r2SCAN predicts that FeB-type TiSi has a lattice constant a of 6.5063 Å, a lattice constant b of 3.6314 Å and a lattice constant c of 4.9895 Å. In the lab, it shows a = 6.55, b = 3.64, c = 4.99 Å (published cell of synthetic TiSi, on the paper's own axes).
HSE06 predicts that wurtzite AlN co-doped with Li (2.08% of cation sites) and Ti (4.17% of cation sites) (0 GPa, Al45Ti2LiN48 quasirandom supercell, single configuration) (remark: not checked against measurements) has a lattice constant a of 3.118 Å and a lattice constant c of 4.966 Å.
LDA gives Ti-site-substituted BaTiO3 in the perovskite structure (5 Hf per 8 f.u.) (one quasi-random supercell, stress: none, space group: Pm, pseudocubic axes: a ≤ b ≤ c) (remark: not checked against measurements) a lattice constant a of 4.047 Å, a lattice constant b of 4.077 Å, a lattice constant c of 4.077 Å, a volume per formula unit of 67.27 Å³, a mean bond angle at the anions that join octahedra of 174.3 degrees and a largest deviation of a cell angle from 90° of 0.1 degrees.
r²SCAN+rVV10 gives La,Nb-codoped polar orthorhombic Hf0.5Zr0.5O2 (Pca2₁) with 12.5% La and 12.5% Nb on the cation sites (0 GPa, Hf12Zr12La4Nb4O64 quasirandom supercell, single configuration) (remark: not checked against measurements) a lattice constant a of 5.306 Å, a lattice constant b of 5.111 Å and a lattice constant c of 5.133 Å.
LDA predicts that Gd,Nb-codoped polar orthorhombic ZrO2 (Pca2₁) with 12.5% Gd and 12.5% Nb on the cation sites (0 GPa, Zr24Gd4Nb4O64 quasirandom supercell, single configuration) (remark: not checked against measurements) has a lattice constant a of 5.229 Å, a lattice constant b of 5.041 Å and a lattice constant c of 5.058 Å.
RPBE gives Cu2Cd Laves phase (space group P63/mmc) a lattice constant a of 5.115 Å and a lattice constant c of 8.2174 Å. Experiment gives it a = 4.96, c = 7.99 Å (MgZn2 type (C14)).
r2SCAN gives wurtzite GaN with 16.7% Sc on the cation sublattice, the Sc atoms filling neighboring basal planes in turn (Ga40Sc8N48 cell at its equilibrium lattice parameters) a lattice constant a of 3.234 Å and a lattice constant c of 5.241 Å.
r²SCAN+rVV10 predicts that C (space group P63/mmc) (graphitic polymorph) has a lattice constant a of 2.455 Å and a lattice constant c of 6.667 Å.
r²SCAN+rVV10 gives the Sr3Ti2O7 member of the Ruddlesden-Popper homologous series (pseudomorphic (001) layer, in-plane strain εxx = εyy = -0.5%, I4/mmm, indexed on the ideal RP cell with b ≥ a) (remark: not checked against measurements) a lattice constant a of 3.871 Å, a lattice constant b of 3.871 Å, a lattice constant c of 20.361 Å, a volume per formula unit of 152.56 Å³ and a mean bond angle at the anions that join octahedra of 178.6 degrees.
LDA gives TiO2 in the rutile structure with Mg on 1 of the Ti sites and 1 O site left vacant in 16 formula units (most stable ordering identified (Cm), optimized at zero stress, undistorted rutile axes labeled so that a ≤ b) (remark: not checked against measurements) a lattice constant a of 4.558 Å, a lattice constant b of 4.558 Å, a lattice constant c of 2.931 Å, a volume per formula unit of 30.44 Å³ and a largest deviation of a cell angle from 90° of 0.8 degrees.
PBEsol predicts that VRh3 (space group Pm-3m) has a lattice constant a of 3.7554 Å. In experiments on it, a = 3.795 Å (L1_2).
PBEsol gives zb-GaN:Zn,Mo with Zn on 6.25% and Mo on 2.08% of cation sites (0 GPa, Ga44Zn3MoN48 quasirandom supercell, single configuration) (remark: not checked against measurements) a lattice constant a of 4.509 Å.
LDA gives cubic rocksalt (B1) AlN with 25% chromium substitution on the cation sublattice (0 GPa, Al36Cr12N48 quasirandom supercell, single configuration) (remark: not checked against measurements; an electronic state is unsure) a lattice constant a of 4.026 Å.
PBEsol gives polar orthorhombic (Pca21) HfO2 with Sc on 6.25% of the cation sites and compensating vacancies on 1.56% of the O sites (film orientation (001), 0% biaxial strain, Hf30Sc2O63 simulation cell, one quasi-random structure) (remark: not checked against measurements) a lattice constant a of 5.221 Å, a lattice constant b of 5.017 Å and a lattice constant c of 5.053 Å.
r2SCAN predicts that Al2Mg (space group I41/amd) has a lattice constant a of 4.1493 Å and a lattice constant c of 24.8787 Å.
LDA predicts that Al0.67Sc0.33N, layered hexagonal, buckling suppressed by constraint, Hf dopant on 12.5% and compensating V_cation on 4.17% of cation sites (0 GPa, Al24Sc16Hf6N48 quasirandom supercell, single configuration) (remark: not checked against measurements) has a lattice constant a of 3.467 Å and a lattice constant c of 4.309 Å.